Ga2NAs [P-4m2] | GGA-PBEsol | volume 16 Å^3/atom
ordered PbS0.5Te0.5 [Pmm2] | MACE-MPA-0 (machine-learned potential) | volume 33 Å^3/atom
Ta2TiSi6 [C222] | GGA-PBE | volume 15 Å^3/atom
Ba2CuWO6 [P4/mmm], P4/mmm-type order, 67% pairs of dissimilar atoms | GGA-PBEsol | volume 13 Å^3/atom [lab value: Ba2CuWO6 (I4/m): volume 13.37 Å³/atom (diffraction)]